First-principles data

According to MS-PBEl, ZrPt6Ag (P4/mmm) (+1.2% biaxial strain in the (001) plane) has a mean atomic volume of 15.8 Å3/atom.
According to CHGNet 0.3.0+D3(BJ) (machine-learned potential), tetragonal Cd2SeTe (#115) (+3% uniaxial strain parallel to [100]) has a mean atomic volume of 31.6 Å3/atom.
According to DFT (PBEsol), monoclinic YScN2 (#5) ((010) plane strained biaxially by +1%) has a mean atomic volume of 13.0 Å3/atom.
At the DFT (PBEsol) level, Ge3Pb6C (R3m) shows a mean atomic volume of 30.7 Å3/atom.
According to r2SCAN meta-GGA, tetragonal MnCu14Sn (#123) has a mean atomic volume of 12.3 Å3/atom.
At the r2SCAN meta-GGA level, alpha-Bi2O3 shows a mean atomic volume of 16.6 Å3/atom. Measurements on it find a volume of 16.47 Å³/atom (diffraction).
According to DFT (PBEsol), triclinic Cd2SnPbP3Bi (#1) has a mean atomic volume of 28.3 Å3/atom.
At the PET-OMAD-S (machine-learned potential) level, trigonal BaRh2S6 (#162) shows a mean atomic volume of 20.6 Å3/atom.
According to DFT (PBEsol), rhombohedral Au2Pb5 (#166) (pressurized to 0.5 GPa) has a mean atomic volume of 28.2 Å3/atom.
According to EAM (force field), tetragonal FePt2Ni (#123) (+1% uniaxial strain parallel to [100]) has a mean atomic volume of 12.7 Å3/atom.
At the DFT (PBEsol) level, Co2Pt2PdNi (P4mm) (+1.5% biaxial strain in the (001) plane) shows a mean atomic volume of 13.0 Å3/atom.
At the SCAN level, tetragonal CuInSn (#99) (pressurized to 1 GPa) shows a mean atomic volume of 20.3 Å3/atom.
At the DFT (PBEsol) level, Cd7S2SeTe4 (R3m) shows a mean atomic volume of 24.2 Å3/atom.
According to MACE-MPA-0 (machine-learned potential), hexagonal PtCu6In (#187) (pressurized to 10 GPa) has a mean atomic volume of 12.8 Å3/atom.
At the HSE06 hybrid DFT level, cubic LiCoC4O4 (#215) (pressurized to 8 GPa) shows a mean atomic volume of 14.9 Å3/atom.
At the PET-OMat-S (machine-learned potential) level, tetragonal Rh4LiGaGe2 (#123) shows a mean atomic volume of 13.6 Å3/atom.
According to DFT (PBEsol), CsCl-type ScSb has a mean atomic volume of 22.8 Å3/atom. Measurements on ScSb (Fm-3m) find a volume of 25.14 Å³/atom (diffraction).
According to WC, Hg3ZnTe4 (Pmm2) has a mean atomic volume of 32.2 Å3/atom.
According to WC, tetragonal Sr2RuS4 (#139) (pressurized to 1 GPa) has a mean atomic volume of 22.2 Å3/atom.
According to optPBE-vdW, monoclinic SrScAgTe3 (#11) has a mean atomic volume of 30.2 Å3/atom.
According to optB88-vdW, cubic Cd3SbI3 (#221) has a mean atomic volume of 33.3 Å3/atom.
According to r2SCAN meta-GGA, hexagonal RbCaLuF6 (#174) has a mean atomic volume of 13.6 Å3/atom.
According to HSE06+D3, hcp Ar (P63/mmc) (remark: doubtful: two programs disagree under rVV10) has a mean atomic volume of 42.5 Å3/atom.
At the DFT (PBEsol) level, monoclinic Fe3Se4 (#12) (-1% uniaxial strain parallel to [100]) shows a mean atomic volume of 15.1 Å3/atom. As measured, unstrained Fe3Se4 (C2/m) has a volume of 17.70 Å³/atom (diffraction).
According to DFT (PBEsol), AlWTiHf2N5 (Imm2) (+2% uniaxial strain along [010]) has a mean atomic volume of 10.2 Å3/atom.
According to MACE-MPA-0 (machine-learned potential), hexagonal TiCoSi (#189) ((10-10) plane strained biaxially by -4.5%) has a mean atomic volume of 12.4 Å3/atom.
According to r2SCAN meta-GGA, trigonal HgCd3S3Te (#156) has a mean atomic volume of 27.9 Å3/atom.
At the HSE06 hybrid DFT level, tetragonal La4Sc2O (#139) shows a mean atomic volume of 31.4 Å3/atom.
At the DFT (PBEsol) level, triclinic Ti2Co3NiSiGe3 (#1) shows a mean atomic volume of 13.3 Å3/atom.
According to r2SCAN meta-GGA, InGaAl2Sb4 (R3m) has a mean atomic volume of 30.7 Å3/atom.
At the PET-OMAD-S (machine-learned potential) level, orthorhombic WCuAl (#74) shows a mean atomic volume of 13.2 Å3/atom.
At the MACE-MPA-0 (machine-learned potential) level, rhombohedral KPdF6 (#166) (-3.6% uniaxial strain parallel to [1-100]) shows a mean atomic volume of 17.4 Å3/atom.